[r²SCAN] Ca4PtO6 (R-3c): formation energy = -2.58 eV/atom
[r²SCAN] Sm2Ir3Ge5 (Ibam): formation energy = -0.81 eV/atom
[r2SCAN+U] pyrochlore Lu2V2O7 (Fd-3m): formation energy = -3.18 eV/atom
[r²SCAN] CuInMo2O8 (C2/c): formation energy = -1.87 eV/atom
[r²SCAN] MnAl5 (R-3c): formation energy = -0.10 eV/atom
[r²SCAN] Mn2Co3Al (P-3m1): formation energy = -0.27 eV/atom
[r²SCAN] Fe2NiB (I-4): formation energy = -0.16 eV/atom
[r²SCAN] Hf7N8 (P-1): formation energy = -1.91 eV/atom
[r²SCAN] FeNi8 (I4/mmm): formation energy = -0.06 eV/atom
[r²SCAN] ZrTiNi2H6 (Amm2): formation energy = -0.41 eV/atom
[HSE06] La3VO6 (Cmc21): formation energy = -3.34 eV/atom
[r²SCAN] Fe6Zn (R-3m): formation energy = 0.01 eV/atom
[r²SCAN] CuTaO3 (C2/m): formation energy = -2.28 eV/atom
[r2SCAN+U] Cs3Mn3V4O16 (P-1): formation energy = -2.33 eV/atom
[r²SCAN] δ′-dititanium nitride: formation energy = -1.44 eV/atom [experimental value: Ti2N (P42/mnm): formation enthalpy -397.4 kJ/mol (handbook value quoted as experimental)]
[r2SCAN+U+rVV10] Cs3CoBr5 (Pnma): formation energy = -1.64 eV/atom
[r²SCAN] CuZn2AlSe4 (Pmn2_1): formation energy = -0.80 eV/atom
[r2SCANh] CuAlGeTe4 (I-4): formation energy = -0.31 eV/atom
[r²SCAN] CoNiAs4 (P2/m): formation energy = -0.28 eV/atom
[r²SCAN] L21 Co2TaAl: formation energy = -0.50 eV/atom
[r²SCAN] LuPt (Pnma): formation energy = -1.38 eV/atom [experimental value: formation enthalpy -236.8 kJ/mol (298 K, high temperature calorimetry)]
[r²SCAN] Cd2Sn2As3N (C2): formation energy = -0.05 eV/atom
[r2SCAN+rVV10] ZrNbSe4 (P2/m): formation energy = -1.23 eV/atom
[r²SCAN] sodium chloride (NaCl) (P6_3/mmc): formation energy = -2.04 eV/atom [experimental value: NaCl (Fm-3m): formation enthalpy -411 kJ/mol (298 K, bomb calorimetry)]